With r²SCAN+rVV10, we obtain for Ru3 Sb3 Sn4 (#229) an incompressibility of 132 GPa.
Calculations on Be3 Ge1 N5 P1 (#4) with r2SCAN yield an incompressibility of 219 GPa.
With r2SCAN, we obtain for Ca4 N8 Nb1 Ta3 (#166) an incompressibility of 211 GPa.
With r²SCAN+rVV10, we obtain for MgSe (magnesium selenide) (#194) an incompressibility of 55 GPa. In the lab, MgSe (Fm-3m) shows a bulk modulus of 62.8 GPa (powder, energy-dispersive X-ray diffraction under pressure).
With r2SCAN, we obtain for Nd3 Sr1 Te4 (#166) an incompressibility of 54 GPa.
With r2SCAN, we obtain for Li1 Mg1 N4 W1 Y1 (#14) an incompressibility of 89 GPa.
With r2SCAN, we obtain for Ba3 La4 O9 (#146) an incompressibility of 94 GPa.
With PBEsol, we obtain for Os1 Pt1 Re6 (#187) an incompressibility of 387 GPa.
Calculations on GeSi (P-3m1) with r2SCAN yield an incompressibility of 84 GPa.
Calculations on I7 Nb3 S1 (#12) with r²SCAN+D4 yield an incompressibility of 16 GPa.
Calculations on O12 Pb1 Sn1 Sr2 Ti4 (#44) with r2SCAN yield an incompressibility of 75 GPa.
With r2SCAN, we obtain for Pd1 Pt1 S2 (#84) an incompressibility of 135 GPa.